Crystal & Space group & System & Functional & Remark & Result & lab value \\
\hline
NbNiGe & F-43m & on the lattice of NbNiSn & GGA-PBEsol & - & electronic density of states near the Fermi level (within about 0.2 eV) 1.213 states/eV per atom; mean Fermi velocity ⟨v$_F$⟩ 2.466 10⁵ m/s; largest on-site spin moment 0.000 μB; directionally averaged bare plasma frequency 3.743 eV; ρ$_{0λ}$ averaged over transport directions 10.14 10⁻¹⁶ Ω m² & - \\
LiCa$_2$NSe & P4/mmm, no. 123 & - & r2SCAN+D3(BJ)-ATM & - & average volume per atom 18.2 A^3/atom & - \\
ordered WSi$_{0.75}$Ge$_{1.25}$ & Imm2, no. 44 & under an applied pressure of 15 GPa & HISS+SOC & - & electronic density of states near the Fermi level (within about 0.4 eV) 0.081 states/eV per atom & - \\
K2SrZn2S4 & C2/m & - & r2SCAN+SOC & - & formation enthalpy -1.46 eV atom⁻¹ & - \\
tetragonal scheelite BiVO4 & I41/a & - & PET-MAD-S 1.6 (machine-learned potential) & - & average volume per atom 12.7 A^3/atom & BiVO4 (Pbcn): volume = 13.51 Å³/atom (diffraction) \\
lithium hexahydridoplatinate(IV) & Fm$\bar{3}$m, no. 225 & (001) in-plane biaxial strain of +1.2% & r²SCAN & - & E$_{strained}$ − E$_{unstrained}$ 0.515 meV/atom; average in-plane stress (tensile positive) 0.811 GPa & - \\
SnSi7 & Cm & - & B3PW91 & - & computed band gap 1.30 eV & - \\
Zr$_2$AgGa & Fm$\bar{3}$m, no. 225 & - & r²SCAN & - & formation enthalpy -0.32 eV atom⁻¹ & - \\
CdZn2SSe2 & Cm & - & GGA-PBEsol & - & isotropic aggregate V$_S$ 2.173 km/s; θ$_D$ from elastic constants 255.2 K & - \\
CaYTeSe & R3m & - & r2SCAN-L & doubtful: it includes the strain energy of another functional's geometry & formation enthalpy -1.82 eV atom⁻¹ & - \\
Pt$_5$Li & P4/mmm, no. 123 & - & PET-OMat-S (machine-learned potential) & - & K$_0$ 120 GPa & - \\
ordered In$_{0.25}$Ga$_{0.25}$Al$_{0.5}$N & P$\bar{4}$2m, no. 111 & under an applied pressure of 10 GPa & HSE & - & computed band gap 3.45 eV & - \\
ordered FrCs$_{1.5}$Rb$_{0.5}$H$_3$ & Cm, no. 8 & - & GGA-PBEsol & - & lowest optical-branch frequency at the BZ center (negative for an imaginary mode) 28.22 cm⁻¹; mean high-frequency relative permittivity 3.419; polarization-averaged long-wavelength refractive index 1.849 & - \\
cubic gallium arsenide & - & uniaxial [111] strain of +1.2% & SG4 & without LO-TO splitting & highest phonon wavenumber at q = 0 (without LO–TO splitting) 263 cm⁻¹ & unstrained GaAs (F-43m): highest zone-centre phonon = 268.2 cm⁻¹ (far-infrared ellipsometry) \\
Sb2ZrO5 & Cmc21 & - & r²SCAN & - & average volume per atom 15.3 A^3/atom & - \\
Sr$_2$PtZn & Amm2, no. 38 & - & GGA-PBEsol & - & electronic density of states near the Fermi level (within about 0.2 eV) 0.556 states/eV per atom; mean Fermi velocity ⟨v$_F$⟩ 4.802 10⁵ m/s; G$_{Hill}$ 19.28 GPa; Young's modulus (Voigt–Reuss–Hill average) 49.52 GPa; directionally averaged bare plasma frequency 3.851 eV; ρ$_{0λ}$ averaged over transport directions 18.60 10⁻¹⁶ Ω m² & - \\